DFT results

beta-Si₃N₄ [P6₃/m], O_N center (site 1 of 2), 1 out of 16 by DFT-r2SCAN → computed gap between filled and empty levels 0.000 eV
BiKS₂ (112̄0) [R3̄m], 8.3 Å thick by WC → electron affinity 2.5 eV
WSTe [P3̄m1], As_Te center, biaxially strained by -2.25% in the ordered crystal's own (0001) plane, 1 out of 8 by DFT (LDA) → computed gap between filled and empty levels 0.000 eV
TaCs₂Cl₆ [Fm3̄m] by DFT-PBE → density of states within about 0.2 eV of the Fermi level 1.010 states/eV per atom
ZnMgSi₂N₄ [P2₁] by DFT-PBE → formation energy -1.0 eV per atom
Mo₃WSeTe₇ [Pm], nanosheet, number of layers: 2 by PBE+D3(BJ) → work function 4.4 eV
Fe₃Ni₂Co [P3m1] by TPSS → density of states within about 0.4 eV of the Fermi level 0.800 states/eV per atom, spin polarisation near the Fermi level -59.96 %, largest spin moment on one atom 2.791 μB
Ti₂SeS [P6̄m2] by PW91 → density of states within about 0.2 eV of the Fermi level 0.543 states/eV per atom, mean Fermi velocity 2.492 10⁵ m/s
CuPt-ordered AlGaAs₂ (112̄0), 10.1 Å thick by PET-OMAD-S+D3(BJ) (machine-learned potential) → surface energy 1.0 J/m²
orthorhombic TaLaO₄ (010), 7.3 Å thick by DFT-PBEsol → ionization energy 6.5 eV
HfSSe [P2₁/m], nanosheet, layer number N = 1 by PW91 (remark: doubtful: it includes the strain energy of another functional's geometry) → cleavage energy 0.0 J/m²
NbGaO₄ (001) [C2/m], 18.9 Å thick by HSE06@PBE → computed smallest direct gap 5.573 eV
L12 FeNi₃ by vdW-DF-C09 → magnetic moment 1.2 μB per atom; vs lab value: saturation moment per atom 1.183 μB (magnetic induction)
LuMg₃ (111) [Pm3̄m], 10.4 Å thick by DFT (LDA) → mean distance to the nearest neighbour 3.100 Å, distance between the film's outermost nuclei 7.901 Å, shortest distance between two atoms 3.084 Å
Sb₂Te₃ [Pnma], nanosheet, layer number N = 1 by r2SCAN+D3(BJ) → electron affinity 4.0 eV
LiO4I [I41/a], sheet, 5 layers by PBE0@PBE → ionization energy 10.3 eV